Calculations on TbAl₄ (Imma, orthorhombic) (-2% isotropic strain within the (001) plane) with MACE-MPA-0 (machine-learned potential) yield an elastic strain energy of 7.185 meV/atom and an average in-plane normal stress (+ tensile, − compressive) of -3.108 GPa.
With AM05, we obtain for face-centered cubic nickel a density of states within about 0.2 eV of the Fermi energy of 1.629 states/eV per atom, an avg. Fermi velocity v_F of 2.939 10⁵ m/s, a degree of spin polarisation around E_F of -79.27 % and a largest local magnetic moment (spin contribution) of 0.662 μB. In experiments on it, the ordered moment is 0.62 μB (for Ni, neutron scattering).
With PBE, we obtain for MgCdZnSe₃ (P3m1, trigonal) (same cell size and shape as MgCdZnS₃) an average ε_∞ of 6.219 and a long-wavelength index of refraction (isotropic average) of 2.494.
Calculations on LiAgCl₃ (R3c, rhombohedral) with PET-MAD-S 1.6 (machine-learned potential) yield an average volume per atom of 21.2 Å³ per atom.
With PBE+rVV10L, we obtain for L12 NiPt3 (Pm-3m) a density of states within about 0.4 eV of the Fermi energy of 1.464 states/eV per atom and a largest local magnetic moment (spin contribution) of 0.857 μB.
With rev-vdW-DF2, we obtain for ordered W₀.₂₅Mo₀.₇₅Te₂ (Imm2, orthorhombic) (+2.4% uniaxial strain parallel to [010]) a d_max from W to its first coordination shell of 2.738 angstrom and an average transverse strain of -0.151 %.
Calculations on Sr₂TiMnO₆ (Fm3̄m, cubic) with LDA (remark: not the ground state) yield a net magnetic moment μ of 0.30 μB per atom.
With PBE, we obtain for magnesium oxide (Fm3̄m, cubic) (+1.6% isotropic strain within the (111) plane) an average volume per atom of 9.8 Å³ per atom. Measurements on unstrained MgO (Fm-3m) find a volume of 9.28 Å³/atom (77 K, diffraction).
Calculations on In₆Se₇ (P2₁/m, monoclinic) with PBE (remark: doubtful: it includes the strain energy of another functional's geometry) yield an E_form of -0.48 eV/atom.
Calculations on VSnS₂Se₂ (P3m1, trigonal) (+1.6% biaxial strain parallel to (0001), zero out-of-plane strain) with r2SCAN+D3(BJ) yield a density of states within about 0.2 eV of the Fermi energy of 0.344 states/eV per atom, a degree of spin polarisation around E_F of 79.46 %, a largest local magnetic moment (spin contribution) of 1.434 μB, an elastic strain energy of 4.776 meV/atom and an average in-plane normal stress (+ tensile, − compressive) of 2.179 GPa.
With PBE, we obtain for Co₂NiSi₆ (P3̄m1, trigonal) (+1.2% uniaxial strain parallel to [0001]) an average volume per atom of 13.1 Å³ per atom.
With GFN1-xTB (tight binding), we obtain for ScGa3N4 (Pm-3m) (+1.5% biaxial strain in the (110) plane) an average volume per atom of 10.0 Å³ per atom.
Calculations on PdAu (R-3m) (-0.5% biaxial strain in the (10-10) plane) with r2SCAN+rVV10 yield an average volume per atom of 16.0 Å³ per atom.
With PET-OMAD-S (machine-learned potential), we obtain for rock salt zirconium nitride (+2% isotropic strain within the (001) plane) an average volume per atom of 12.2 Å³ per atom. Experiment gives unstrained ZrN (Fm-3m) a volume of 11.99 Å³/atom (diffraction).
With vdW-DF-cx, we obtain for Zn₆SSe₅ (P3m1, trigonal) an electron effective mass m* of 0.11 m₀.
With PBE, we obtain for TaNbC2 (R-3m) (+3% uniaxial strain along [11-20]) a density of states within about 0.2 eV of the Fermi energy of 0.348 states/eV per atom, an avg. Fermi velocity v_F of 7.269 10⁵ m/s, an elastic strain energy of 15.33 meV/atom and a stress along the uniaxial loading direction (positive for tension) of 14.21 GPa.
Calculations on Mg2CdZn5O8 (Cm) with PBEsol yield an average volume per atom of 12.4 Å³ per atom.
Calculations on a two-dimensional structure of Ca₂FeO₃Cl (in-plane ε_xx = ε_yy = +1%) with PBE yield an average nearest-neighbor distance ⟨d_NN⟩ of 2.201 angstrom, a thickness between the outermost atoms of 11.81 angstrom, a shortest Fe–X distance (X in the first shell) of 1.921 angstrom and a d_max from Fe to its first coordination shell of 1.946 angstrom.
Calculations on LaYAl₂O₆ (R32, rhombohedral) (+2.4% biaxial strain parallel to (0001), zero out-of-plane strain) with PBEsol yield an orientationally averaged effective hole mass (harmonic average) of 0.956 m₀, an elastic strain energy of 17.66 meV/atom and an average in-plane normal stress (+ tensile, − compressive) of 11.13 GPa.
With SevenNet-0 (machine-learned potential), we obtain for IrMn (P4/mmm, tetragonal) (remark: not the ground state) a C44 of 98.24 GPa, a ν_H of 0.328, a polycrystalline P-wave velocity of 4.537 km/s, a S-wave velocity of the polycrystalline material of 2.295 km/s and a θ_D^el of 325.9 K.
With rev-vdW-DF2, we obtain for SnGe₃S₂Se₂ (Pm, monoclinic) (-2.4% uniaxial strain parallel to [010]) an average volume per atom of 23.1 Å³ per atom.
Calculations on germanium dioxide (C2/c, monoclinic) with optB88-vdW (remark: doubtful) yield an orientationally averaged effective hole mass (harmonic average) of 5.019 m₀.
With PBE, we obtain for cupric oxide (P4₂/mmc, tetragonal) (+2.4% uniaxial strain parallel to [001]) (remark: without LO-TO splitting) a top zone-centre optical mode of 489 cm-1. In experiments on unstrained CuO (monoclinic (tenorite), C2/c), the highest zone-centre phonon is 625 cm⁻¹ (powder, 300 K, Raman spectroscopy).
Calculations on WMoSe3Te (P3m1) with PET-OMat-S+D3(BJ) (machine-learned potential) yield an average volume per atom of 20.9 Å³ per atom.
Calculations on C₅Si (P3̄m1, trigonal) with PBEsol yield a mass density of 3.397 g/cm³, an average nearest-neighbor distance ⟨d_NN⟩ of 1.586 angstrom, a lattice parameter a of 2.715 angstrom, a c lattice constant of 13.50 angstrom and an average of the 4 shortest interatomic distances from the C site of 1.652 angstrom.
Calculations on CdZn₃Se₂Te₂ (Pm, monoclinic) with r2SCAN yield a shortest Zn–X distance (X in the first shell) of 2.467 angstrom and a d_max from Zn to its first coordination shell of 2.662 angstrom.
Calculations on W3MoO12 (P4mm) (+1% biaxial strain in the (001) plane) with PBEsol yield a calculated minimum direct band gap of 0.147 eV.
Calculations on AlBAsSb (R3m, rhombohedral) (+0.75% isotropic strain within the (0001) plane) with r2SCAN yield a density of states within about 0.2 eV of the Fermi energy of 0.118 states/eV per atom, an elastic strain energy of 0.758 meV/atom and an average in-plane normal stress (+ tensile, − compressive) of 0.851 GPa.
Calculations on Mo₃ReS₅Se₃ (P3m1, trigonal) (+1.2% uniaxial strain parallel to [112̄0]) with r2SCAN+D3(BJ) yield a lattice parameter a of 3.217 angstrom, a c lattice constant of 24.99 angstrom, a mass density of 6.415 g/cm³, an average nearest-neighbor distance ⟨d_NN⟩ of 2.436 angstrom, a shortest Re–X distance (X in the first shell) of 2.365 angstrom and a d_max from Re to its first coordination shell of 2.541 angstrom.
With PBEsol, we obtain for cadmium selenide (F4̄3m, cubic) (same cell size and shape as CdS) an average nearest-neighbor distance ⟨d_NN⟩ of 2.526 angstrom and an average of the 4 shortest interatomic distances from the Se site of 2.526 angstrom.
With LDA, we obtain for Ag2Cu2Al (Immm) (-1.2% biaxial strain in the (100) plane) a density of states within about 0.2 eV of the Fermi energy of 0.274 states/eV per atom.
Calculations on HfSSe (C2/m, monoclinic) with GW (G0W0 from PBE) yield a calculated VBM–CBM gap of 1.10 eV.